[HSE06] FeCaOS (#4), -2.4% biaxial strain parallel to (100): highest zone-centre vibration of the computed cell = 596.4 cm⁻¹, largest spin moment on one atom = 3.299 μB, energy relative to the unstrained cell = 9.159 meV/atom, mean in-plane stress, positive in tension = -3.438 GPa
[HSE06] LiGaSnS4 (I-4): calculated band gap = 3.37 eV
[GW (G0W0 from r2SCAN)] Rh2ZrHfP2 (#160): calculated band gap = 1.66 eV
[HSE06] Nb3Se2Te4 (P3m1), at 2 GPa: density of states within about 0.2 eV of the Fermi level = 0.799 states/eV per atom
[GW (G0W0 from r2SCAN)] ScBiO3 (#161): calculated smallest direct gap = 4.295 eV
[PBEsol] Sn2Zr3HfN2 (#156): volume = 16.7 Å³/atom
[r²SCAN] PtZnAs (#216): lowest optical phonon at the zone centre (negative if imaginary) = 123.6 cm⁻¹, electrons' mean free path at 300 K = 3.266 nm
[vdW-DF3-opt1] TiAg2MgS4 (#121): calculated smallest direct gap = 1.359 eV
[HSE06] Cd2HgS2Se (#160), with the lattice vectors of HgMg2S2Se (remark: without LO-TO splitting): highest zone-center phonon frequency = 312 cm-1
[HSE06] AlSr2AsO6 (#225): bulk modulus = 188 GPa
[PBEsol] Al2NiPtCo2 (#99): calculated band gap = 0.00 eV
[LDA] LaZnSi (P-6m2), +2% biaxial strain in the (0001) plane (remark: without LO-TO splitting): highest zone-center phonon frequency = 303 cm-1
[LDA] bcc V, R-3m before relaxation: elastic constant C44 = 9.37 GPa, energy relative to the bcc structure = 0.91 meV/atom, Poisson's ratio (Hill average) = 0.442, longitudinal speed of sound in a polycrystal = 6.000 km/s, transverse speed of sound in a polycrystal = 1.940 km/s, elastic Debye temperature = 283.1 K; vs expt.: C44 = 43 GPa (bcc, single crystal, 300 K, adiabatic), Poisson's ratio = 0.35 (bcc), longitudinal speed of sound = 6000 m/s (bcc), transverse speed of sound = 2.78 km/s (polycrystal, 295 K, ultrasonic interferometry), Debye temperature = 383 K (A2)
[GW (G0W0 from r2SCAN)] Cu2MgGeTe3Se (#8): calculated band gap = 0.67 eV
[r²SCAN] MoLi2NaF6 (#148), +3% uniaxial strain parallel to [0001]: lowest optical phonon at the zone centre (negative if imaginary) = 110.5 cm⁻¹
[r²SCAN] Ga3CuAs2Te2 (#115): calculated smallest direct gap = 0.346 eV
[HSE06] PdZr2 (#139), with the lattice vectors of Ti2Pd: calculated band gap = 0.00 eV
[LDA] double perovskite La2MgGeO6, +3% strain along [11-20], no Poisson relaxation: energy relative to the unstrained cell = 9.101 meV/atom, uniaxial stress, positive in tension = 8.370 GPa
[optB88-vdW] NbTaSi2C4 (P3m1), -2.4% uniaxial strain along [11-20], other dimensions held: calculated band gap = 0.00 eV
[PBEsol] AlBP2 (#156), +1% uniaxial strain parallel to [1-100]: calculated band gap = 0.26 eV
[PBEsol] SnCdF6 (#225): lowest optical phonon at the zone centre (negative if imaginary) = -50.80 cm⁻¹, mean electronic relative permittivity = 2.113, long-wavelength refractive index (mean over directions) = 1.454, birefringence (extraordinary less ordinary index) = 0.000
[r2SCAN+D3(BJ)] Bi3S3O2 (#139), +1.6% biaxial strain parallel to (001): lowest optical phonon at the zone centre (negative if imaginary) = -36.00 cm⁻¹
[PET-OMat-S (machine-learned potential)] Al2Pt (I4/mcm): formation energy = -0.71 eV/atom; vs expt.: Al2Pt (Fm-3m): formation enthalpy = -252 kJ/mol, or -0.8706 eV/atom (quoted from the de Boer and Pretorius compilations)
[HSE06] ZnTe (#186), 1 GPa: volume = 28.4 Å³/atom; vs expt.: ZnTe (F-43m) at ambient pressure: volume = 28.08 Å³/atom (diffraction)